| Formula | Space group | System | Theory | Remark | Result | experiment |
|---|---|---|---|---|---|---|
| SnBiSbTe4 | R3m | sheet, 1 layer | DFT (LDA) | - | computed band gap 0.6 eV | - |
| InB5N6 | Cm | - | DFT (PBE) | - | electron effective mass 0.54 electron masses | - |
| Hg2In3GaSe8 | C2 | - | DFT (PBE) | - | hole mass (harmonic mean over directions) 0.246 m_e | - |
| Fe2Ni2Tl2Te3S | C2 | - | DFT (LDA) | not the ground state; doubtful: it includes the strain energy of another functional's geometry | energy of mixing from FeNiTlS2 and FeNiTlTe2 in the I-4m2 structure 12.13 meV/atom | - |
| Ce2ZrO6 | P-3m1 | (10-10) surface, d_slab = 6.6 Å | DFT (PBE) | - | mean distance to the nearest neighbour 2.117 Å; distance between the film's outermost nuclei 5.509 Å; shortest distance between two atoms 2.034 Å | - |
| TaNbTiN3 | P-6m2 | Bi on the Ti site (Bi_Ti) (site 2 of 2), Bi doping level: 16.7% | DFT (PBE) | - | lattice constant a 2.996 Å; lattice constant c 16.59 Å; mean distance from the doped site to its 6 nearest neighbours 2.403 Å; change in volume per atom 3.480 % | - |
| NbRuCoAl | P4mm | (110) surface, d_slab = 4.3 Å | DFT (r2SCAN) | - | computed band gap 0.0 eV | - |
| r-BN | R3m | sheet, 1 layer | optB86b-vdW | doubtful: it includes the strain energy of another functional's geometry | formation energy -1.3 eV per atom | - |
| Ni2GeSi | Pmc21 | - | DFT (LDA) | - | density of states at the Fermi level 0.281 states/eV per atom | - |
| Hg2PBr | R3m | (11-20) surface, d_slab = 8.7 Å | DFT (PBE) | - | electron affinity 4.1 eV | - |
| YAlSc8N10 | Cmmm | - | DFT (PBEsol) | - | mean distance from Al to its 6 nearest neighbours 2.211 Å | - |
| PbHCl | P63/mmc | (11-20) surface, 5.9 Å film | DFT (PBE) | - | electron affinity 3.5 eV | - |
| B1 yttrium monoantimonide | - | (001) surface, d_slab = 15.5 Å | revPBE | doubtful: it includes the strain energy of another functional's geometry | surface energy 0.5 J/m² | - |
| HfZrCrN3 | I4mm | - | DFT (PBE) | - | elastic constant C13 118.0 GPa; elastic constant C33 438.4 GPa; elastic constant C44 118.1 GPa; largest spin moment on one atom 2.386 μB; Poisson's ratio (Hill average) 0.245; longitudinal speed of sound in a polycrystal 6.779 km/s | - |
| EuAl2Ga2 | I4/mmm | - | DFT (r2SCAN) | doubtful: it includes the strain energy of another functional's geometry | formation energy -0.5 eV per atom | - |
| Ga4AlAs5 | Imm2 | - | DFT (r2SCAN) | - | hole mass (harmonic mean over directions) 0.150 m_e | - |
| Na2LiF3 | P-3m1 | neutral Li vacancy (V_Li), 24-atom supercell | DFT (PBE) | - | computed widest gap near the Fermi level 6.696 eV; computed gap between filled and empty levels 0.000 eV | - |
| TiTaGe2Si2 | C2 | (100) surface, 10.6 Å film | DFT (PBE) | - | density of states within about 0.2 eV of the Fermi level 0.495 states/eV per atom | - |
| WMo2 | Fmmm | (010) surface, d_slab = 11.1 Å | DFT (LDA) | - | density of states within about 0.2 eV of the Fermi level 0.778 states/eV per atom | - |
| HfMn3Fe3SiGe5 | P2 | - | DFT (PBEsol) | - | computed band gap 0.0 eV | - |
| high-temperature clinoenstatite (MgSiO3) | C2/c | - | DFT (PBE) | - | volume 11 Å³ per atom | MgSiO3 (Pbca): volume = 10.41 Å³/atom (diffraction) |
| WN2 | P-6m2 | (11-20) surface, 4.3 Å film | DFT (PBE) | - | work function 3.3 eV | - |
| Li2BaMgAsPO8 | P3 | - | MACE-MPA-0 (machine-learned potential) | - | bulk modulus 84 GPa | - |
| HfTiN2 | P-6m2 | (11-20) surface, d_slab = 9.0 Å | PET-MAD-S 1.6 (machine-learned potential) | - | surface energy 2.8 J/m² | - |